Calculated properties

PET-OMat-S (machine-learned potential) predicts that SnAg₄Mn (R3m) has a formation energy from the elements of 0.19 eV per atom. DFT-r2SCAN gives WTa₆Si (Pm-3) a formation energy from the elements of -0.16 eV per atom. DFT-PBEsol gives Pt₃Co₈ (C2/m) a formation energy from the elements of -0.04 eV per atom. vdW-DF-C09 predicts that CdSbP (R3m) has a formation energy from the elements of 0.17 eV per atom. RPA@r2SCAN gives TiPtIn (P63/mmc) a formation energy from the elements of -0.63 eV per atom. DFT-r2SCAN gives Cr₂Cu₂Ca₂TeS₅ (Pm) a formation energy from the elements of -1.16 eV per atom. r2SCAN+rVV10 gives Rh₃Te₄ (R-3m) a formation energy from the elements of -0.27 eV per atom. DFT-r2SCAN predicts that RbIF (I4/mmm) has a formation energy from the elements of -2.00 eV per atom. When CdSe (P63mc) is measured, the formation enthalpy is -144.8 kJ/mol (hexagonal, 298 K). DFT (LDA) predicts that wurtzite CdSe (P6₃mc) has a formation energy from the elements of -0.54 eV per atom. DFT-r2SCAN gives CrPSe₃ (C2/m) (remark: doubtful: it includes the strain energy of another functional's geometry) a formation energy from the elements of -0.39 eV per atom. DFT-PBEsol gives CrAuTe₂ (Cm) (remark: not the ground state; doubtful: it includes the strain energy of another functional's geometry) a formation energy from the elements of 0.10 eV per atom. vdW-DF2 predicts that orthorhombic inverse perovskite Ca₃SiO (Pnma) has a formation energy from the elements of -1.66 eV per atom. TM gives AlCo₃Ta₂ (P4/mmm) a formation energy from the elements of -0.28 eV per atom. DFT-PBEsol gives Hf3Fe2Ni (I4/mmm) (I4/mmm order with 67% unlike pairs) a formation energy from the elements of -0.35 eV per atom. DFT-PBEsol predicts that Ba₂Ca₂AsBiS (I4mm) has a formation energy from the elements of -1.34 eV per atom. SevenNet-l3i5+D3(BJ) (machine-learned potential) gives C₆Br₃I₃ (C2/c) a formation energy from the elements of 0.14 eV per atom. TM gives Fe5WSi4 (P4/mmm) (remark: doubtful: it includes the strain energy of another functional's geometry) a formation energy from the elements of -0.53 eV per atom. DFT-r2SCAN predicts that ScAlSi2 (P-3m1) has a formation energy from the elements of -0.37 eV per atom. DFT-PBEsol gives Lu6CN2 (C2/m) a formation energy from the elements of -0.95 eV per atom. DFT-r2SCAN predicts that NiHfGe (P2₁/m) has a formation energy from the elements of -0.78 eV per atom. r2SCAN+SOC predicts that MgYAg2 (P4/mmm) (remark: doubtful: it includes the strain energy of another functional's geometry) has a formation energy from the elements of -0.25 eV per atom. DFT-PBEsol gives Sn₂Ge₅Se₃Te₄ (Cm) a formation energy from the elements of -0.16 eV per atom. MS1 predicts that BiRb₃As₆Se₁₂ (P-3) (remark: doubtful: it includes the strain energy of another functional's geometry) has a formation energy from the elements of -0.48 eV per atom. LAK predicts that Hf2PdNiSi4 (Pm) (remark: doubtful: it includes the strain energy of another functional's geometry) has a formation energy from the elements of -0.26 eV per atom. DFT-PBEsol predicts that Fe₄Hf₅Ge (P4/mmm) has a formation energy from the elements of -0.33 eV per atom. AM05 gives Li2PbSnS2Se2 (P2) (P2 order with 44% unlike pairs) (remark: doubtful: it includes the strain energy of another functional's geometry) a formation energy from the elements of -0.74 eV per atom. Experimentally, Ga3Fe (P42/mnm) has a formation enthalpy of -99.2 kJ/mol, or -0.257 eV/atom (powder, 298 K, direct synthesis calorimetry). SCAN gives Ga₃Fe (P4₂/mnm) (remark: doubtful: it includes the strain energy of another functional's geometry) a formation energy from the elements of -0.19 eV per atom. PET-OMat-S (machine-learned potential) predicts that InGa₂NAs₂ (P3m1) has a formation energy from the elements of 0.03 eV per atom. PET-OMat-S (machine-learned potential) predicts that GaAlBi₂ScN₅ (Cm) has a formation energy from the elements of -0.30 eV per atom. When Ni3C (R-3c) is measured, the formation enthalpy is 9.2 kcal/mol (298 K). OFR2 gives Ni₃C (Pnma) (remark: doubtful: it includes the strain energy of another functional's geometry) a formation energy from the elements of 0.04 eV per atom. DFT-HSE06 gives AgHBr₂ (I4/mcm) a formation energy from the elements of -0.32 eV per atom. DFT-HSE06 predicts that Pb₄MnNi₃La₂ (P-4m2) (remark: not the ground state) has a formation energy from the elements of -0.35 eV per atom.